Calculated properties

Ba2SiP4 (I-42d, #122); r2SCAN+rVV10; K0 55 GPa
ZnGe2Se (R3m, #160); r2SCAN+rVV10; K0 68 GPa
Hg3Te2S (Imm2, #44); r2SCAN+rVV10; K0 48 GPa
RuAsSe (P2_1/c, #14); r2SCAN+rVV10; K0 155 GPa
Cu3InS4 (I-42m); r2SCAN+rVV10; K0 86 GPa
Ru3FeSi4 (R3, #146); r2SCAN; K0 217 GPa
Mg2MnC3N6 (C2/m, #12); r2SCAN; K0 105 GPa
CdMg4S5 (P3m1, #156); r2SCAN; K0 60 GPa
SnIn2ZnP4 (I-4, #82); r2SCAN+rVV10; K0 73 GPa
β-Li3TaO4 (C2/c); r2SCAN; K0 102 GPa
ScHS (I4_1md, #109); r2SCAN; K0 112 GPa
Be4B6O12S (R3c, #161); r2SCAN; K0 201 GPa
TiNiSi2O7 (P1, #1); r2SCAN+U; K0 166 GPa
Fe-langasite NbFe3Sr3Si2O14; r2SCAN+U; K0 96 GPa
monoclinic Gd2O3 (C2/m, #12); r2SCAN; K0 146 GPa [lab value: bulk modulus = 147 GPa (powder, pressure-volume equation of state)]
AlYO3 (P6_3cm, #185); r2SCAN; K0 181 GPa [lab value: AlYO3 (Pnma): bulk modulus = 204 GPa (room-temperature measured value quoted from Poirier)]
HgZn2Sb3 (P21/c); r2SCAN; K0 45 GPa
hexagonal Mn5Si3 (P63/mcm); r2SCAN; K0 147 GPa
Ta2CuO6 (Pbcn, #60); r2SCAN+U; K0 153 GPa
Ti2NbGaH (P4/mmm); PBEsol; K0 150 GPa
Fe2Mn (Fd-3m, #227); r2SCAN; K0 123 GPa
Tc2VNb (Fm-3m, #225); r2SCAN; K0 258 GPa
TiHf3 (P6_3/mmc, #194); r2SCAN; K0 111 GPa
Mn2GeAs3 (Imm2); r2SCAN; K0 59 GPa